1. ordered Mg0.5Zn0.5O [No. 123], under biaxial strain of +2.4% in the (110) plane, other dimensions fixed: HSE06 hybrid DFT theoretical smallest direct gap 4.178 eV; vs observed: Mg0.5Zn0.5O (alloy, P63mc): band gap 4.5 eV (film)
2. CaF2 (calcium fluoride) [No. 225]: PET-OMat-S (machine-learned potential) lowest optical phonon at the zone centre (negative if imaginary) 234.6 cm⁻¹, mean lattice thermal conductivity at 300 K 6.928 W/(m K), mean lattice thermal conductivity at 300 K with a single isotope of each element 6.953 W/(m K); vs observed: thermal conductivity 9.7 W/(m K) (295 K, two-strip method)
3. B1 ScP: DFT (PBEsol) bulk modulus 105 GPa
4. GaBPSb [No. 156]: PET-OMAD-S (machine-learned potential) lowest optical phonon at the zone centre (negative if imaginary) 75.78 cm⁻¹
5. rock-salt CaS [Fm-3m], +1.6% biaxial strain in the (001) plane: DFT (PBEsol) bulk modulus 55 GPa; vs observed: CaS (oldhamite, Fm-3m): bulk modulus 56.7 GPa (isothermal, high-pressure XRD)
6. vacancy-ordered double perovskite Cs2SnCl6, under biaxial strain of +1% in the (001) plane, other dimensions fixed: DFT (PBEsol) mean electron effective mass 0.57 m_e
7. antifluorite K2Se [Fm-3m]: DFT (PBEsol) (remark: without LO-TO splitting) highest zone-center phonon frequency 124 cm-1
8. Ti-Ir-Al compound TiIrAl2 [No. 119]: DFT (PBE) formation energy -0.65 eV/atom
9. ordered AlP0.5As0.5 [No. 156], under biaxial strain of +3.6% in the (0001) plane, other dimensions fixed: HSE06 hybrid DFT theoretical smallest direct gap 2.196 eV
10. wurtzite ZnO [No. 186], ε_biax = +1.5% in the (0001) plane: DFT-LDA mean electron effective mass 0.17 m_e; vs observed: unstrained ZnO (P63mc): electron mass 0.27 m_e (mean value)
11. La-Cu compound LaCu2 [No. 191], uniaxially strained by +2.4% along [0001], zero transverse strain: DFT (PBEsol) mean distance to the nearest neighbour 2.687 Å, shortest distance from Cu to its first shell of neighbours 2.467 Å, longest distance from Cu to its first shell of neighbours 2.467 Å
12. CsCl-type NiAl: DFT (PBEsol) lattice constant a 2.863 Å, density 6.063 g/cm³, mean distance to the nearest neighbour 2.479 Å, mean distance from Ni to its 8 nearest neighbours 2.479 Å; vs observed: a = 2.88 Å (B2, kappa-iii precipitate in cast nickel-aluminium bronze), density 5.9 g/cm³ (B2, approximate)
13. ordered Mg2Sn0.25Ge0.75 [No. 221]: DFT (PBEsol) shear modulus (Hill average) 38.10 GPa, Young's modulus (Hill average) 91.36 GPa, highest zone-centre vibration of the computed cell 326.6 cm⁻¹, energy of mixing from Mg2Ge and Mg2Sn in the Fm-3m structure 11.87 meV/atom, Poisson's ratio (Hill average) 0.199, longitudinal speed of sound in a polycrystal 5.563 km/s
14. B11 ZrAg [No. 129], at a pressure of 12 GPa: MEAM (force field) volume 18.2 Å³/atom; vs observed: ZrAg (P4/nmm) at ambient pressure: volume 19.85 Å³/atom (diffraction)
15. Y2C (yttrium carbide) [No. 166], ε_biax = +4.5% in the (0001) plane: DFT (PBEsol) resistivity times mean free path, ρλ (in the basal plane) 15.46 10⁻¹⁶ Ω m², resistivity times mean free path, ρλ (along c) 39.78 10⁻¹⁶ Ω m², energy relative to the unstrained cell 49.91 meV/atom, mean in-plane stress, positive in tension 7.311 GPa
16. TaIrNiAl [P4mm]: DFT (PBEsol) lowest optical phonon at the zone centre (negative if imaginary) 128.0 cm⁻¹
17. Ga3N2P [No. 44]: r2SCAN meta-GGA density 5.315 g/cm³, mean distance to the nearest neighbour 2.022 Å, lattice constant a 3.406 Å, lattice constant b 10.26 Å, lattice constant c 4.793 Å, mean distance from the Ga site to its first shell of neighbours 1.997 Å
18. GaBAs2 [No. 115]: PBEsol0 theoretical band gap 1.55 eV
19. 2H-SiC [P63mc], -1.5% biaxial strain in the (0001) plane: GFN1-xTB (tight binding) energy relative to the unstrained cell 8.014 meV/atom, mean in-plane stress, positive in tension -7.726 GPa
20. bct Sn [I4/mmm]: r2SCAN meta-GGA resistivity times mean free path, ρλ (mean over directions) 6.303 10⁻¹⁶ Ω m², resistivity times mean free path, ρλ (in the basal plane) 6.117 10⁻¹⁶ Ω m², resistivity times mean free path, ρλ (along c) 6.712 10⁻¹⁶ Ω m², Poisson's ratio (Hill average) 0.441, longitudinal speed of sound in a polycrystal 2.613 km/s, transverse speed of sound in a polycrystal 0.852 km/s; vs observed: Sn (I41/amd): longitudinal speed of sound 3320 m/s (298 K, rolled); Sn (beta (white tin), I41/amd): Poisson's ratio 0.33; Sn (β-Sn (white), I41/amd): transverse speed of sound 1650 m/s (293 K)
21. ordered Sc0.5In0.5N [No. 166]: DFT (PBEsol) volume 11.8 Å³/atom
22. TiNb2CN2 [No. 187]: DFT (PBEsol) resistivity times mean free path, ρλ (in the basal plane) 8.198 10⁻¹⁶ Ω m², resistivity times mean free path, ρλ (along c) 12.43 10⁻¹⁶ Ω m², Poisson's ratio (Hill average) 0.263, longitudinal speed of sound in a polycrystal 8.504 km/s, transverse speed of sound in a polycrystal 4.825 km/s, elastic Debye temperature 729.3 K
23. RuO2 (ruthenium oxide) [No. 136], at a pressure of 1.5 GPa: optB88-vdW density of states within about 0.2 eV of the Fermi level 0.554 states/eV per atom
24. YCuAs2 [P4/nmm]: PET-OMAD-S (machine-learned potential) formation energy -0.87 eV/atom